Ca2SrUO6 in R-3 by PBEsol -> heat of formation -3.14 eV atom⁻¹
Mn2Ir4InAl in P4/mmm by PBEsol -> heat of formation -0.29 eV atom⁻¹
MgZnSeTe in R3m by vdW-DF3-opt1 -> heat of formation -0.71 eV atom⁻¹
scheelite-type LuPO4 by HSE06 -> heat of formation -3.12 eV atom⁻¹; vs measured: LuPO4 (I41/amd): formation enthalpy -1956 kJ/mol (powder, 298.15 K, oxide-melt solution calorimetry)
CaCo2Pb2 in I4/mmm by PET-OMat-S (machine-learned potential) -> heat of formation 0.15 eV atom⁻¹
Mg3Hg2Se5 in I-4m2 by PET-MAD-S 1.6 (machine-learned potential) -> heat of formation -0.98 eV atom⁻¹
InAlSe2 in C2/c by optB86b-vdW (remark: doubtful: it includes the strain energy of another functional's geometry) -> heat of formation -0.70 eV atom⁻¹
Au3CuSn3 in R-3 by r²SCAN-L (remark: doubtful: it includes the strain energy of another functional's geometry) -> heat of formation 0.02 eV atom⁻¹
Hf4TiCr in Amm2 by WC (remark: doubtful: it includes the strain energy of another functional's geometry) -> heat of formation 0.12 eV atom⁻¹
Tl3AlSn4 in Cmmm by r²SCAN -> heat of formation 0.15 eV atom⁻¹
Pu3Si2 in P4/mbm by PBEsol -> heat of formation -0.53 eV atom⁻¹
PuRh3 in Pm-3m by PBEsol (remark: doubtful) -> heat of formation -0.23 eV atom⁻¹; vs measured: formation enthalpy -198 kJ/mol (298 K, Knudsen effusion mass spectrometry)
Be4CdS5 in P3m1 by r²SCAN -> heat of formation -1.04 eV atom⁻¹
Cs2AgSnBr5Cl in I4mm by r²SCAN -> heat of formation -1.43 eV atom⁻¹
CdZrO3 in R-3c by HSE06 -> heat of formation -2.58 eV atom⁻¹
TaRe2S3Se3 in Cm by rev-vdW-DF2 -> heat of formation -0.65 eV atom⁻¹
Pd2AuSn in P4/mmm by PBEsol -> heat of formation -0.39 eV atom⁻¹
PbZnSn2SeS3 in Cm by r²SCAN (remark: doubtful: it includes the strain energy of another functional's geometry) -> heat of formation -0.50 eV atom⁻¹
Mo2CrMn in Fm-3m by RPA@PBEsol (remark: doubtful: it includes the strain energy of another functional's geometry) -> heat of formation 0.11 eV atom⁻¹
Ag5FCl4 in I4/mmm by PET-MAD-S 1.6+D3(BJ) (machine-learned potential) -> heat of formation -0.70 eV atom⁻¹
YPo in R-3m by PBEsol -> heat of formation -0.99 eV atom⁻¹
Fe2Co in Cmcm by r²SCAN -> heat of formation -0.14 eV atom⁻¹
Ni2CuIn2 in P-3m1 by optB88-vdW (remark: doubtful: it includes the strain energy of another functional's geometry) -> heat of formation -0.04 eV atom⁻¹
In5Al3N4Sb4 in R3m by PET-OMAD-S (machine-learned potential) -> heat of formation -0.04 eV atom⁻¹